Formula; Space group; Case; Theory; Remark; Result; experiment
Sc3CrO6; R-3; -; DFT (r2SCAN); -; "G 87 GPa; modulus of elasticity 226 GPa"; -
Nb3Au; Pm-3n; (111) surface; DFT (r2SCAN); on (111), O next to Nb, H to Au and Nb; "ΔE‡_diss(H2O*, r²SCAN) 0.45 eV; DFT-r2SCAN transition-state energy for bond cleavage in H2O -0.64 eV"; -
TlGaF6; #148; -; r2SCAN+rVV10; -; "hole effective mass in the lightest direction 3.81 mₑ; mh* along the heaviest direction 4.70 mₑ; splitting between the spin-up and spin-down valence band maxima 0.00 eV; energy separation between the highest and second-highest valence bands at the VBM k-point 0.10 eV"; -
Gd7ScSi6O24; #146; -; DFT (r2SCAN); -; bulk modulus B 100 GPa; -
YInSe3; #160; -; vdW-DF3-opt2; -; "mass density 5.15 g/cc; energy above the lowest-energy combination of other phases 31 meV per atom"; -
As2O5; C2/c; -; hybrid DFT (HSE06); -; cell volume per atom 11 Å³ per atom; As2O5 (P212121): volume 12.07 Å³/atom (diffraction)
TlLa3Mo6O24; P1; -; r2SCANh; -; magnetic moment per atom 0.0 μ_B/atom; -
Be3CrO6; P-421m; -; r2SCAN+rVV10; -; magnetic moment per atom 0.0 μ_B/atom; -
hexagonal MnPtGa; -; (0001) surface; DFT (r2SCAN); -; electron work function 3.8 eV; -
AlRhTe4; #10; -; r2SCAN+D4; -; magnetic moment per atom 0.0 μ_B/atom; -
Y5GaTe4; #2; (110) surface; DFT (r2SCAN); on (110), with the saddle 0.02 eV below the gas; r2SCAN NH3(g) dissociative chemisorption barrier 0.00 eV; -
Mn6In2B; #225; -; DFT (r2SCAN); -; "largest site-resolved magnetic moment 3.35 Bohr magnetons; μ_0M_s 0.00 T; magnitude of the spin polarization at the Fermi level 0.00 %; energy gain of the FM state over the most stable alternative spin configuration -47 meV per magnetic atom"; -
ordered TiGe0.25Si0.75; #11; (011) surface; DFT (r2SCAN); -; surface energy per unit area 1.9 J/m^2; -
ordered Mg0.5Cd0.5As2; #7; -; DFT (r2SCAN); -; "hydrogenic donor ionization energy ED 66.9 meV; donor Bohr radius 9.8 Å; static permittivity εs in the screened Coulomb potential of a point charge 10.8"; -
CuInZr2S6; #2; -; r2SCAN+rVV10; -; magnetic moment per atom 0.0 μ_B/atom; -
InTeI; #31; -; r2SCAN+rVV10; -; bulk modulus B 17 GPa; -
VOsBe2; I4/mmm; -; DFT (r2SCAN); -; "mass density 9.86 g/cc; crystal binding energy relative to isolated atoms 5.25 eV per atom; total DOS at the Fermi energy 0.455 per eV per atom"; -
CaCu7Mn4AlGe3Se16; #1; -; hybrid DFT (HSE06); -; "largest site-resolved magnetic moment 4.42 Bohr magnetons; μ_0M_s 0.00 T"; -
Na4Mn11O24; C2/m; -; r2SCAN+U; -; "mass density 3.76 g/cc; energy above the lowest-energy combination of other phases 12 meV per atom"; -
Ba2Nd2Cd2H; #82; -; r2SCAN+rVV10; "4f moments left out; the magnetic order is undecided"; magnetic moment per atom 0.2 μ_B/atom; -
Rb2CeS3; #12; -; r2SCAN+rVV10; -; bulk modulus B 36 GPa; -
MgAlSbTe; #29; -; a fit to the RPA's screening (on r2SCAN's bands); -; screening wavenumber 1.10 Å⁻¹; -
ordered Sb2Te0.5Se2.5; #14; -; r2SCAN+rVV10; -; formation energy from the elements -0.2 eV per atom; -
TaMo4ReS12; P-6; interstitial H; r2SCAN+rVV10, against HSE06's band edges; -; ΔE_form(H_i, q = +1) at the VBM 1.16 eV; -
Ba2Ca3Si2N6; C2/m; -; DFT (r2SCAN); -; "G 26 GPa; modulus of elasticity 72 GPa"; -
KPtSe2; I4/mmm; -; r2SCAN+rVV10; the magnetic order is undecided; "largest site-resolved magnetic moment 0.13 Bohr magnetons; μ_0M_s 0.05 T; magnitude of the spin polarization at the Fermi level 31 %; energy gain of the FM state over the most stable alternative spin configuration 2 meV per magnetic atom"; -
Nb3Te2Br4; #2; (001) surface; r2SCAN+D4; -; IP 4.8 eV; -
Al4SiO8; #12; -; DFT (r2SCAN); -; formation energy from the elements -3.2 eV per atom; -
AgGaAl2P2S2; Pmc21; -; DFT (r2SCAN); -; formation energy from the elements -0.8 eV per atom; -
RbAlTe2; #140; -; DFT (r2SCAN); -; "mass density 4.38 g/cc; energy above the lowest-energy combination of other phases 18 meV per atom; crystal binding energy relative to isolated atoms 3.19 eV per atom"; -
Sr2BeSb2; #132; -; r2SCAN+rVV10; -; "mass density 4.78 g/cc; energy above the lowest-energy combination of other phases 45 meV per atom; crystal binding energy relative to isolated atoms 3.56 eV per atom"; -
Mo13As2; I4/mmm; -; DFT (r2SCAN); -; bulk modulus B 170 GPa; -